compound & symmetry & case & method & result & observed \\
\hline
Ge2TeI2 & R-3m & - & r²SCAN+rVV10 & volume per atom 31.9 Å^3/atom & - \\
MgZnBe2Te4 & I-4 & - & r²SCAN+rVV10 & mass per unit volume 4.87 g/cm3; decomposition energy ΔE_d (compound minus competing phases) 30 meV per atom; cohesive energy 3.24 eV atom⁻¹ & - \\
W7Ge & P4/nmm & - & r2SCAN meta-GGA & magnetic moment 0.00 μ_B/atom & - \\
LiRhPd3Zn3 & R-3m & - & r2SCAN meta-GGA & magnetic moment 0.00 μ_B/atom & - \\
Ra2PO2N2H & Pnma & - & r²SCAN+D4 & formation energy from the elements -1.85 eV atom⁻¹ & - \\
SiO2 (silica) & Ia-3d & - & HSE06 hybrid DFT & calculated E_gap 7.47 eV & SiO2 (amorphous): band gap 8.9 eV (approximate) \\
LiBiO2(OH)2 & Pm & - & r²SCAN+D4 & mass per unit volume 5.62 g/cm3; decomposition energy ΔE_d (compound minus competing phases) 84 meV per atom & - \\
B20 cobalt monosilicide & P213 & (1 0 0) face, no spin & r²SCAN+rVV10 & vacuum work function 4.62 eV & CoSi (P213): work function 4.87 eV (polycrystal) \\
NbB2 (niobium diboride) & P-3m1 & - & r2SCAN meta-GGA & formation energy from the elements -0.51 eV atom⁻¹ & NbB2 (P6/mmm): formation enthalpy -59 kcal/mol, or -0.853 eV/atom (298 K) \\
cubic perovskite CsCdF3 & Pm-3m & - & r²SCAN+rVV10 & bulk modulus 69 GPa & bulk modulus 63.31 GPa (perovskite (cubic), 298 K, adiabatic, ultrasonic pulse) \\
Na3VSe4 & R3c & - & r²SCAN+rVV10 & formation energy from the elements -1.08 eV atom⁻¹ & - \\
Nb8Si11As5 & P4mm & (0 0 1) face & r2SCAN meta-GGA & surface energy γ 0.86 J/m² & - \\
ScAl31N32 & P-43m & (1 1 0) face & r2SCAN meta-GGA & surface energy γ 2.41 J/m² & - \\
Cs2Mg25H52 & I-42m & - & HSE06 hybrid DFT & calculated E_gap 3.61 eV & - \\
PdHf24Ti7O64 & Cm & - & r2SCAN meta-GGA & mass per unit volume 9.08 g/cm3; decomposition energy ΔE_d (compound minus competing phases) 40 meV per atom; cohesive energy 7.42 eV atom⁻¹ & - \\
Zr4TlB7 & P-6m2 & - & r²SCAN, with faces that a learned potential relaxed and DFT didn't & formation energy of a 5 nm nanoparticle from MLIP-relaxed slabs (no DFT relaxation) -0.715 eV atom⁻¹ & - \\
NaCa3Al9Te16 & P1 & - & r2SCAN meta-GGA & magnetic moment 0.00 μ_B/atom & - \\
HfSi2N4 & R-3m & neutral N vacancy, N-rich & r2SCAN meta-GGA & formation energy E_f 4.22 eV & - \\
Bi2HfS5 & Pnma & - & HSE06 hybrid DFT & calculated E_gap 1.76 eV & - \\
half-Heusler hafnium nickel tin & F-43m & - & HSE06 hybrid DFT & calculated E_gap 0.47 eV & band gap 0.49 eV (roughly, above 200 K, from the activation of conduction, on a single crystal) \\
Ba3CaLaFe5O13 & P4/mmm & - & r²SCAN+U & shear modulus 69 GPa; modulus of elasticity 177 GPa & - \\
norsethite barium magnesium carbonate & R-3c & - & r2SCAN meta-GGA & ion-clamped dielectric constant (r²SCAN) 2.69 & - \\
α-mercury & - & (01-12) face & r²SCAN+rVV10 & vacuum work function 4.31 eV & Hg (solid, R-3m): work function 4.49 eV (83 to 234 K, photoelectric threshold) \\
AgGa11O17 & Cmcm & - & HSE06 hybrid DFT & calculated E_g^dir 3.62 eV; calculated E_g (with SOC) 3.51 eV & - \\